Compound & Symmetry & Case & Theory & Remark & Result & observed \\
\hline
NiPtCo$_{2}$ & Pmmm & neutral C interstitial, calculated in a cell of 32 atoms & r2SCAN meta-GGA & - & density of states within about 0.4 eV of the Fermi energy 0.809 states/eV per atom; spin polarization around the Fermi energy -66.99 %; maximum atom-resolved spin moment 2.091 μ_B & - \\
alpha-cristobalite GeO2 & P41212 & (001) surface, 18.0 Å film & HSE06@PBE & - & calculated band-gap energy 4.1 eV & bulk GeO2 (rutile, P42/mnm): band gap 4.68 eV (10 K, optical absorption) \\
TaSiC$_{2}$ & P3m1 & - & RPBE & - & density of states within about 0.4 eV of the Fermi energy 0.398 states/eV per atom & - \\
Sc2In3GaN6 & P4mm & Y substituting for Sc (site 1 of 2), 1 in 8 & DFT (PBE) & - & ΔE$_{sub}$ 0.4 eV & - \\
Nb$_{4}$CN$_{2}$ & I-4m2 & neutral vacancy on the N sublattice (site 1 of 2), calculated in a cell of 35 atoms & DFT (PBEsol) & - & density of states within about 0.4 eV of the Fermi energy 0.466 states/eV per atom & - \\
Zr$_{2}$CAl MAX phase & - & (10-10) surface plane, 8.5 Å thick layer & DFT (PBEsol) & - & E$_{surf}$ 2.3 J m-2 & - \\
beta-silicon nitride & - & neutral Li interstitial, 28-atom cell, Si-rich growth conditions & PBE+D3(BJ) & doubtful: it includes the strain energy of another functional's geometry & E$_{f}$ 1.8 eV & - \\
YNi2B2C & I4/mmm & (100) surface, 5.3 Å film & DFT (PBEsol) & - & workfunction 4.2 eV & - \\
Au$_{3}$AgMg$_{4}$ & Im-3m & - & PET-MAD-S 1.6 (machine-learned potential) & - & atomic volume 18 Å³ per atom & - \\
Ga$_{2}$In$_{3}$P$_{3}$As$_{2}$ & R3m & (11-20) surface plane, 4.1 Å thick layer & DFT (PBEsol) & - & IP 5.4 eV & - \\
SnGeSSe$_{3}$ & - & 2D sheet & WC & doubtful & IP 5.9 eV & - \\
Hf3SnC4 & P-43m & - & DFT (PBE) & - & density ρ 8.958 g/cm³; mean distance to the closest neighbouring atom 2.189 Å; unit-cell edge length a 5.068 Å; Hf–neighbour distance averaged over the 4 closest atoms 2.184 Å; Sn–neighbour distance averaged over the 4 closest atoms 2.226 Å & - \\
cobalt sulfate & Cmcm & Cl dopant on an O site (1-fold site), substitution level 1/24 & r2SCAN meta-GGA & - & cell spin magnetic moment 17 μ_B; maximum atom-resolved spin moment 2.563 μ_B & - \\
ZnGePAs & R3m & (11-20) surface plane, 8.0 Å thick layer & optB86b-vdW & doubtful: it includes the strain energy of another functional's geometry & E$_{surf}$ 0.6 J m-2 & - \\
rock salt cadmium selenide & - & (110) surface plane, 4.0 Å thick layer & DFT (PBEsol) & - & IP 5.2 eV & CdSe (wurtzite, P63mc): ionisation energy 6.62 eV ((110) face, photothreshold) \\
W$_{3}$NbS$_{4}$Se$_{4}$ & R3m & - & PBE+D3(BJ) & doubtful & density of states within about 0.4 eV of the Fermi energy 0.265 states/eV per atom & - \\
GeSn$_{2}$SiO$_{8}$ & Pmmm & - & DFT-LDA & - & orientationally averaged effective hole mass (harmonic average) 1.501 m_e; mixing energy relative to GeSi$_{3}$O$_{8}$ and GeSn$_{3}$O$_{8}$ in the Pmmm structure 56.58 meV/atom & - \\
CdO & F-43m & (110) surface, 9.0 Å film & DFT (PBEsol) & - & E$_{surf}$ 0.8 J m-2 & CdO (Fm-3m): mean surface energy 0.5 J/m² (rough surface enthalpy from heat of dissolution of powder, heat of solution calorimetry) \\
lonsdaleite (C) & P63/mmc & (0001) surface, 18.7 Å film, hydrogen-capped & HSE06@PBE & - & calculated minimum vertical band gap 2.896 eV & bulk C (diamond, Fd-3m): smallest direct gap 7.3 eV \\
In$_{2}$CO & P3m1 & (11-20) surface plane, 3.7 Å thick layer & DFT (PBE) & - & mean distance to the closest neighbouring atom 2.106 Å; film thickness (nucleus to nucleus) 2.668 Å; smallest interatomic separation 2.086 Å & - \\
orthorhombic PtSi & Pnma & (001) surface, 12.0 Å film & DFT (PBEsol) & doubtful: it includes the strain energy of another functional's geometry & E$_{surf}$ 1.7 J m-2 & - \\
SiC & Cm & Ga substituting for Si (site 6 of 6), 1 in 12 & DFT (PBEsol) & doubtful & cell spin magnetic moment 0.407 μ_B; maximum atom-resolved spin moment 0.061 μ_B & - \\
MoWSeTe$_{3}$ & P3m1 & neutral vacancy on the Te sublattice (site 1 of 3), calculated in a cell of 24 atoms & rev-vdW-DF2 & - & calculated gap between the highest occupied and lowest unoccupied levels 0.272 eV & - \\
delafossite PdCoO2 & R-3m & (11-20) surface, 4.3 Å film & DFT (PBEsol) & doubtful: it includes the strain energy of another functional's geometry & E$_{surf}$ 1.8 J m-2 & - \\